First-principles data

Sc2InN3 (Immm), (001) surface, 14.4 Å film; DFT (PBEsol); E<sub>vac</sub> − E<sub>CBM</sub> 3.42 eV
monoclinic MoSTe (Cm), freestanding sheet, 1-layer; r2SCAN meta-GGA; E<sub>vac</sub> − E<sub>CBM</sub> 3.96 eV
SiO<sub>2</sub>, (110)-oriented slab, ca. 11 Å thick; DFT-LDA; E<sub>vac</sub> − E<sub>CBM</sub> 4.83 eV
monoclinic ordered Ta<sub>0.5</sub>Nb<sub>0.5</sub>P (010) (Pc), 14.1-Å-thick slab; r2SCAN meta-GGA; E<sub>vac</sub> − E<sub>CBM</sub> 3.90 eV
monoclinic LuTaO<sub>4</sub> (001) (P2/c), 7.9-Å-thick slab; DFT (PBE); E<sub>vac</sub> − E<sub>CBM</sub> 3.15 eV
2H-MoTe<sub>2</sub>, freestanding sheet, 3L; r2SCAN+rVV10; E<sub>vac</sub> − E<sub>CBM</sub> 3.97 eV [observed: MoTe2 (P63/mmc): electron affinity 4.14 eV (film, 5.6 nm, UPS valence edge combined with the Tauc gap)]
rhombohedral ordered Si<sub>0.5</sub>Ge<sub>0.25</sub>Sn<sub>0.25</sub> (11-20) (R3m), H-capped slab of thickness 8.2 Å; rSCAN; E<sub>vac</sub> − E<sub>CBM</sub> 3.34 eV
rhombohedral CdCl<sub>2</sub> (R-3m), freestanding sheet, 3L; DFT-LDA; E<sub>vac</sub> − E<sub>CBM</sub> 4.81 eV
trigonal ordered Hf<sub>0.75</sub>Ti<sub>0.25</sub>S<sub>2</sub> (P-3m1), freestanding sheet, 3L; DFT-LDA; E<sub>vac</sub> − E<sub>CBM</sub> 5.87 eV
ordered In<sub>0.5</sub>Al<sub>0.5</sub>N, (010)-oriented slab, slab thickness of about 12 Å, indexed in the ordered cell, In atoms nearest the surface replaced with Sc; r2SCAN meta-GGA; E<sub>vac</sub> − E<sub>CBM</sub> 2.08 eV
CdZnSe2 (P3m1), (11-20) surface, 6.2 Å film; HSE06@PBE; E<sub>vac</sub> − E<sub>CBM</sub> 3.69 eV
monoclinic Ba<sub>2</sub>LaNbO<sub>6</sub> (010) (C2/m), 12.1-Å-thick slab; DFT (PBEsol); E<sub>vac</sub> − E<sub>CBM</sub> 2.39 eV
AlSb, (110)-oriented slab, ≈13 Å thick, Sb → P substitution at the outermost Sb sites; DFT (PBEsol); E<sub>vac</sub> − E<sub>CBM</sub> 4.42 eV
zinc-blende CdTe (F-43m), (110) surface, 11.7 Å film; r2SCAN+D4; E<sub>vac</sub> − E<sub>CBM</sub> 3.76 eV [observed: CdTe (F-43m): electron affinity 4.28 eV (p-type)]
24H-CdI<sub>2</sub>, freestanding sheet, 2L; r2SCAN+D3(BJ); E<sub>vac</sub> − E<sub>CBM</sub> 3.83 eV
rhombohedral ordered Zn<sub>0.5</sub>Hg<sub>0.5</sub>Te (11-20) (R3m), 9.0-Å-thick slab; PBEsol+D3(BJ); E<sub>vac</sub> − E<sub>CBM</sub> 4.09 eV
SnBiSbSe4, sheet; DFT (PBEsol) (remark: doubtful); E<sub>vac</sub> − E<sub>CBM</sub> 5.04 eV
tetragonal HfO<sub>2</sub> (100), 7.2-Å-thick slab; HSE06@PBE; E<sub>vac</sub> − E<sub>CBM</sub> 1.54 eV [observed: HfO2 (phase not stated): electron affinity 2.7 eV]
γ-P<sub>3</sub>N<sub>5</sub> (100) (Imm2), 5.2-Å-thick slab; DFT (PBEsol); E<sub>vac</sub> − E<sub>CBM</sub> 4.95 eV
rhombohedral ordered PbS<sub>0.5</sub>Se<sub>0.5</sub> (11-20) (R-3m), 4.2-Å-thick slab; DFT (PBEsol); E<sub>vac</sub> − E<sub>CBM</sub> 3.18 eV
cubic AlN (110) (F-43m), 18.6-Å-thick slab; DFT (PBEsol); E<sub>vac</sub> − E<sub>CBM</sub> 2.97 eV [observed: AlN (wurtzite, P63mc): electron affinity 1.9 eV (298 K)]
GeSiO4 (C2221), (110) surface, 5.0 Å film; DFT (PBEsol); E<sub>vac</sub> − E<sub>CBM</sub> 4.30 eV
LiSbO2 (P4mm), sheet, 1 layer; HSE06@PBE (remark: doubtful); E<sub>vac</sub> − E<sub>CBM</sub> 2.54 eV
β-TaNO (001) (P2<sub>1</sub>/c), 5.1-Å-thick slab; HSEsol; E<sub>vac</sub> − E<sub>CBM</sub> 4.72 eV